Calculated properties

| Compound | Space group | Case | Theory | Remark | Result | experiment |
|---|---|---|---|---|---|---|
| Ti8OsSi15O48 | P1 | (1-10)-oriented surface | r2SCAN | - | surface energy 0.81 J/m2 | - |
| NiCo2AsTe2 | P63/mmc | no spin | r2SCAN | - | formation energy -0.04 eV/atom | - |
| Ac2Pd6Si | P4mm | (110)-oriented surface | r2SCAN | - | surface energy 1.18 J/m2 | - |
| RbTh2(AsO4)3 | C2/c | neutral O vacancy, O-rich | PBEsol | - | formation energy 2.18 eV | - |
| Li2Ca9Sn3O4 | Cmmm | - | r²SCAN+rVV10 | - | net magnetic moment 0.00 μB/atom | - |
| Pd6PtAu2Cd9 | Cmmm | (010) surface | r2SCAN | - | work function 4.32 eV | - |
| Ca7Mn8Si17O48 | P1 | - | r²SCAN+U | - | formation energy -2.97 eV/atom | - |
| MnMoN2 | Pbcm | (021)-oriented surface | r2SCAN | perhaps lowered by a distortion | surface energy 2.21 J/m2 | - |
| LaNiIrAs2 | P4/nmm | - | r2SCAN | - | bulk modulus 145 GPa | - |
| TiAsTe4 | Cmc21 | - | r²SCAN+D4 | - | density 6.15 g/cm³; energy above competing phases 78 meV/atom; states at Fermi level 0.70 per eV per atom | - |
| ErCuOS | R-3m | - | r2SCAN | - | electronic permittivity by r2SCAN 6.25 | - |
| Gd3Al4SiO11N | F222 | site: Gd4 | a calculation of Ce³⁺'s light (PBEsol ΔSCF and a learned potential's force constants) | - | width of each of Ce³⁺'s two emission bands at 300 K 278 meV | - |
| Sr16Ca7AlVW7O48 | P1 | - | r²SCANh | - | density 5.85 g/cm³ | - |
| Mg3Tl2Sn3As8 | P-42m | - | r²SCAN+rVV10 | - | volume 28.1 Å³/atom | - |
| NiGeP | P21/c | - | r2SCAN | - | theoretical band gap 0.00 eV | - |
| Sr3Mg2As2Se2 | R-3m | - | HSE06 | - | theoretical least direct gap 2.78 eV; theoretical band gap with spin-orbit coupling 2.05 eV | - |
| ordered Sn0.125Ge0.75Si0.125 | R3m | - | HSE06 | - | volume 23.9 Å³/atom | - |
| K3NaNi4Si4O14 | P312 | - | r²SCAN+U | - | bulk modulus 139 GPa | - |
| MgInPTe | Pmn21 | (010) surface | r²SCAN+rVV10 | - | surface energy 0.55 J/m2 | - |
| SrAlTaO5 | C2/c | - | HSE06 | - | theoretical band gap 5.56 eV | - |
| Al3AsP2 | Imm2 | - | r²SCAN+rVV10 | - | net magnetic moment 0.00 μB/atom | - |
| LiBiO3 | R-3 | - | r²SCAN+rVV10 | - | theoretical band gap 1.71 eV | LiBiO3 (Pccn): optical gap 1.7 eV (diffuse reflectance) |
| MgPt2Sn3 | Pn-3m | - | r2SCAN | - | density 9.95 g/cm³; energy above competing phases -34 meV/atom; cohesive energy 4.46 eV/atom; states at Fermi level 0.26 per eV per atom | - |
| Rb2Cu3O4 | C2/m | - | r²SCAN+U+rVV10 | - | density 4.69 g/cm³; energy above competing phases 38 meV/atom | - |